Simulation summary

## tin telluride SnTe [Fm$\bar{3}$m], at the lattice parameters of GeTe
DFT (PBEsol) results
remark: doubtful
D(E) averaged from about 0.2 eV below to about 0.2 eV above E$_F$: 0.116 states/eV per atom

## PbAl2O4 [Ama2]
DFT (PBEsol) results
average volume per atom: 14 Å³/atom
lab value: volume = 14.14 Å³/atom (diffraction)

## gallium aluminum phosphide Ga$_2$AlP$_3$ [P3m1], uniaxial strain ∥ [1$\bar{1}$00]: +2.4%
GW (G0W0@PBE) results
calculated bandgap: 2.0 eV

## SnGe$_3$S$_4$ [Cmmm]
SevenNet-l3i5 (machine-learned potential) results
average volume per atom: 21 Å³/atom

## TaNbCo$_4$ intermetallic [F$\bar{4}$3m], uniaxial strain ∥ [001]: +2%, transverse dimensions constant
PET-OMat-S (machine-learned potential) results
strain energy E$_s$: 4.900 meV per atom
uniaxial tensile stress (negative in compression): 6.062 GPa

## Cs4CdAsP [R3m]
DFT (r2SCAN) results
lowest Γ-point phonon frequency excluding acoustic modes (imaginary reported as negative): 27.55 cm^-1

## Zn$_6$S$_2$Se$_3$Te [Cm], uniaxial strain ∥ [010]: -3.6%, transverse dimensions constant
DFT (PBEsol) results
remark: doubtful
hole effective mass m$_h$* harmonically averaged over directions: 0.450 mₑ

## quartz (SiO$_2$) [P3$_2$21], biaxially strained by -3% in the (0001) plane
PET-MAD-S 1.6 (machine-learned potential) results
strain energy E$_s$: 6.645 meV per atom
mean biaxial stress (tension positive): -2.941 GPa

## SnPbO2 [P4mm], -1.5% biaxial strain in the (001) plane
DFT-LDA results
calculated lowest direct band-gap energy E$_{dir}$: 1.751 eV

## CaMn$_2$SbBi [P3m1], uniaxial strain ∥ [11$\bar{2}$0]: -1.6%
DFT-LDA results
maximum local spin moment: 3.228 μ_B

## titanium tantalum niobium carbide TiTa$_2$NbC$_4$ [C2/m], uniaxial strain ∥ [100]: +1%
DFT (PBEsol) results
D(E) averaged from about 0.2 eV below to about 0.2 eV above E$_F$: 0.321 states/eV per atom
strain energy E$_s$: 1.532 meV per atom
uniaxial tensile stress (negative in compression): 4.789 GPa

## calcium strontium tantalum oxide CaSrTa$_2$O$_6$ [P4/mmm]
DFT (PBEsol) results
D(E) averaged from about 0.2 eV below to about 0.2 eV above E$_F$: 0.233 states/eV per atom
VRH shear modulus G: 70.69 GPa
E$_{VRH}$: 189.8 GPa
elastic stiffness constant C$_{11}$: 424.9 GPa
elastic stiffness constant C$_{12}$: 86.00 GPa
elastic stiffness constant C$_{13}$: 89.85 GPa

## LaPd2Ga3 [P6/mmm], +2.4% biaxial strain in the (10-10) plane
LDA (VWN) results
D(E) averaged from about 0.2 eV below to about 0.2 eV above E$_F$: 0.411 states/eV per atom

## Cu$_6$SeS$_5$ [P3m1]
PET-OMat-S (machine-learned potential) results
lowest Γ-point phonon frequency excluding acoustic modes (imaginary reported as negative): -28.63 cm^-1

## cadmium aluminum tin oxide CdAl$_2$SnO$_6$ [P$\bar{3}$m1], biaxially strained by -1.5% in the (0001) plane
r2SCAN+D3(BJ) results
remark: without LO-TO splitting
highest optical phonon frequency at Γ: 946 cm^-1

## Co$_4$GeSi$_3$ [R3]
PET-MAD-S 1.6 (machine-learned potential) results
average volume per atom: 11 Å³/atom